Computed values

Al2Si2Sr (P-3m1) by HSE06 => computed band-gap energy 0.00 eV
B12ClPrRb (Imm2), NM calculation by r²SCAN (remark: 4f levels left out) => computed band-gap energy 0.00 eV
O56Pt15Sc16V (R-3m) by HSE06 => computed band-gap energy 3.16 eV
ilmenite-type MgSnO3 (R-3), start: r²SCAN by GW (G0W0@r2SCAN) => computed band-gap energy 5.38 eV; vs measured: MgSnO3 (phase not stated): optical gap = 3.38 eV (film, direct allowed, spray-deposited from 1:1 Mg:Sn solution, annealed at 500 C, Tauc plot)
Tl2TiO3 (Pnma) by HSE06 => computed band-gap energy 2.82 eV
SrAl2O4 (P21/c) by HSE06 => computed band-gap energy 6.16 eV; vs measured: SrAl2O4 (P21): band gap = 6.5 eV
AlHO4Sr3 (I4/mcm) by DD-r2SCANH with spin-orbit coupling => computed band-gap energy 7.47 eV
In4O12Sn3 (P-1) by HSE06 => computed band-gap energy 2.83 eV; vs measured: In4O12Sn3 (phase not stated): optical gap = 3.5 eV (film, 1e+21 carriers per cm³, 298 K, rough value, sputtered at room temperature, degenerate n-type, optical transmission)
IrNa4O4 (I4/m) by HSE06 => computed band-gap energy 2.39 eV
ZrMo2O8 (P213) by DD-r2SCANH with spin-orbit coupling => computed band-gap energy 6.16 eV
AsDyOZn (P4/nmm) by HSE06 (remark: 4f levels left out) => computed band-gap energy 1.76 eV
Ge2Zr (Cmcm) by HSE06 => computed band-gap energy 0.00 eV; vs measured: band gap = 0 eV (oC12 (ZrSi2), a metal, no gap)
Ag16In8B8OS31 (P1) by HSE06 => computed band-gap energy 2.01 eV
Cd7Hg8O16Rh (C2/m) by HSE06 => computed band-gap energy 0.00 eV
HgCdSe2 (I-42d) by r2SCAN+rVV10 => computed band-gap energy 0.16 eV
HfTi4N6 (Cmcm) by LDA => computed band-gap energy 0.00 eV